First-principles data

r2SCAN run on tetragonal UCuAs2 (P4/nmm), biaxially strained by +0.5% in the (001) plane finished: magnetization M = 0.61 μ_B/atom [observed: UCuAs2 (P4/nmm): net moment 0.318 μB/atom (by magnetic measurements, on a single crystal)]
LDA (VWN) run on monoclinic Y2InAlN4 (C2/m) finished: calculated minimum direct band gap = 1.827 eV
SevenNet-l3i5 (machine-learned potential) run on Pt2PdMn3 (P3m1) (remark: not the ground state) finished: formation enthalpy = 0.05 eV atom⁻¹
PET-OMat-S+D3(BJ) (machine-learned potential) run on monoclinic TiSn2PtSe8 (P2/m) (remark: doubtful: it relaxed to a cell whose proportions differ from the given one's by over 8%) finished: formation enthalpy = -0.52 eV atom⁻¹
LDA run on orthorhombic Cu3Co2PtNi2 (Fmmm) (remark: doubtful: it includes the strain energy of another functional's geometry) finished: formation enthalpy = 0.11 eV atom⁻¹
OFR2 run on tetragonal Al2Ru (P4/mmm) finished: cell volume per atom = 16.6 Å³/atom
r2SCAN run on orthorhombic InGaN2 (Pmc21) finished: isotropic aggregate VP = 6.383 km s⁻¹, polycrystalline transverse sound velocity = 3.445 km s⁻¹, ΘD (elastic) = 482.0 K
PBEsol run on tetragonal UAsTe (I4/mmm) finished: density of states N(E) averaged over approximately EF ± 0.2 eV = 2.399 states/eV per atom, spin polarisation in the vicinity of the Fermi level = 82.65 %, largest single-site spin moment (m_max) = 1.794 μB [observed: ordered moment 1.59 μB (for U, 4.2 K, neutron powder diffraction)]
MS-PBEl run on tetragonal AgCu3Al3 (I4mm), with the lattice vectors of AgCu3In3 finished: density of states N(E) averaged over approximately EF ± 0.2 eV = 0.361 states/eV per atom
HISS+SOC run on triclinic AlSbSSe3 (P1) finished: calculated minimum direct band gap = 2.998 eV
HSE06 run on tetragonal Co4Fe3Ni (P-4m2), at 3 gigapascals finished: calculated band gap Eg = 0.00 eV
TASK run on trigonal Sn2Pb2SSe3 (P3m1), at 4.5 gigapascals finished: directionally averaged hole effective mass (harmonic mean) = 0.213 m_0